LuCd2TaO6 in P21/c by HSE06 hybrid DFT => theoretical least direct gap 4.07 eV, density 8.93 g/cm³, energy above competing phases 22 meV/atom
triclinic Mn10Fe10B19 in #1 by r2SCAN meta-GGA => theoretical band gap 0.0 eV
orthorhombic LiOsB in #43 by r2SCAN meta-GGA => density 9.56 g/cm³, energy above competing phases -23 meV/atom, cohesive energy 5.49 eV/atom, states at Fermi level 0.19 per eV per atom
triclinic Cs5MnO4 in #2 by r2SCAN meta-GGA => largest atomic moment 3.00 μB, magnetisation 0.00 T, lead of parallel spins over the best other order -25 meV per magnetic atom
tetragonal K2TaO3F in #107 by r2SCAN meta-GGA => shear modulus 42 GPa, Young's modulus 108 GPa
orthorhombic CsNa2H3 in #71 by r2SCAN meta-GGA => net moment 0.0 μB/atom
Mn2TiO6 in P1 by r2SCAN+rVV10 => density 4.87 g/cm³, energy above competing phases 65 meV/atom, cohesive energy 5.66 eV/atom
triclinic K2Mo4O13 by r2SCAN+rVV10 => volume 14 Å³/atom; vs experiment: volume = 14.75 Å³/atom (diffraction)
monoclinic KMn3O6 in #14 by r2SCAN+U => volume 14 Å³/atom
monoclinic V2O3 in #15, transition: Néel by r2SCAN+U fit to orders, Monte Carlo => Néel temperature by the fit to orders 219 K; vs experiment: Néel temperature = 150 K (monoclinic, approximate, first-order, coincides with insulator-metal and structural transition)
K2Ca3Ge8 in P1 by r2SCAN meta-GGA => theoretical least direct gap 1.41 eV
rhombohedral RbAsF6 in #148 by GGA-PBE => density 2.33 g/cm³, energy above competing phases 8 meV/atom, cohesive energy 3.76 eV/atom
orthorhombic PbBrF in #62 by r2SCAN meta-GGA => density 7.16 g/cm³, cohesive energy 3.51 eV/atom
CsLiHg2Br6 in C2/m by DD-RSH-CAM with spin-orbit coupling => theoretical band gap 4.0 eV
monoclinic Fe2TiO5 in #15 by r2SCAN+U => volume 10 Å³/atom; vs experiment: volume = 10.43 Å³/atom (diffraction)
LiTl2AlF6 in P4/mmm by r2SCAN meta-GGA => net moment 0.0 μB/atom
rhombohedral InCrS2 in #160 by r2SCAN+rVV10 => density 4.87 g/cm³, cohesive energy 3.92 eV/atom, states at Fermi level 0.082 per eV per atom
rhombohedral ordered MnSe0.4S0.6 in #166 by r2SCAN+rVV10 => density 4.89 g/cm³, energy above competing phases 15 meV/atom, cohesive energy 4.21 eV/atom
monoclinic N2O6I2 in #5 by HSE06 hybrid DFT => theoretical band gap 3.0 eV
V2H2O in C2/m by r2SCAN meta-GGA => net moment 0.0 μB/atom
orthorhombic KP4N7 in #62 by evGW0 => theoretical band gap 6.5 eV
orthorhombic RbTiCl4 in #36 by r2SCAN+U+rVV10 => largest atomic moment 0.81 μB, magnetisation 0.00 T, lead of parallel spins over the best other order -2 meV per magnetic atom
TeO2 in P21/c by r2SCAN+rVV10 => energy of formation -1.1 eV/atom; vs experiment: TeO2 (P41212): formation enthalpy = -77.1 kcal/mol (298 K)
RbPa3O8 in Amm2, no spin by r2SCAN meta-GGA => density 7.01 g/cm³, cohesive energy 7.11 eV/atom